Calculated properties

Li2Sr2Mg2SiTe3 in P-3m1 by r²SCAN → theoretical density 3.82 g/cc, E_hull (compound itself excluded from the hull) 45 meV atom⁻¹, energy of cohesion 3.36 eV/atom
YbIrGa in Pnma by r²SCAN → mean atomic volume 18.6 Å³/atom
CoNi5 in P4/mmm by r²SCAN → theoretical density 9.26 g/cc, E_hull (compound itself excluded from the hull) 7 meV atom⁻¹, energy of cohesion 4.67 eV/atom, DOS at the Fermi level 1.05 per eV per atom
Sr3NiCu2 in Cmcm by r²SCAN → theoretical density 4.54 g/cc, energy of cohesion 2.97 eV/atom, DOS at the Fermi level 0.47 per eV per atom
Mo8N5 in P-4m2 by r²SCAN (remark: the magnetic order is undecided) → total magnetic moment per atom 0.00 Bohr magnetons per atom
Cr2Zr2TiO12 in C2/c by r²SCAN → total magnetic moment per atom 0.00 Bohr magnetons per atom
Gd12Al12O35 in Pm by r²SCAN → enthalpy of formation -3.52 eV/atom
CuAlTe2 in Pmc21 by DD-RSH-CAM with spin-orbit coupling → theoretical energy band gap 1.83 eV [expt.: CuAlTe2 (I-42d): band gap = 2.06 eV]
(10-14)-oriented Th2CN surface in R-3m by r²SCAN → ΔE_ads of undissociated H2 at the r²SCAN level -0.15 eV
wurtzite-stannite Cu2CdGeS4 in Pmn21 by r²SCAN → enthalpy of formation -0.52 eV/atom
(010)-oriented HfTaSnB3 surface in Cmcm by the study of adsorption in HSE06 (starting from r²SCAN's structures) → HSE06 adsorption energy of CO 0.16 eV
Mg30Pt17Zn2 in P-4m2, neutral Pt vacancy, Pt-rich by r²SCAN → formation energy E_f 0.49 eV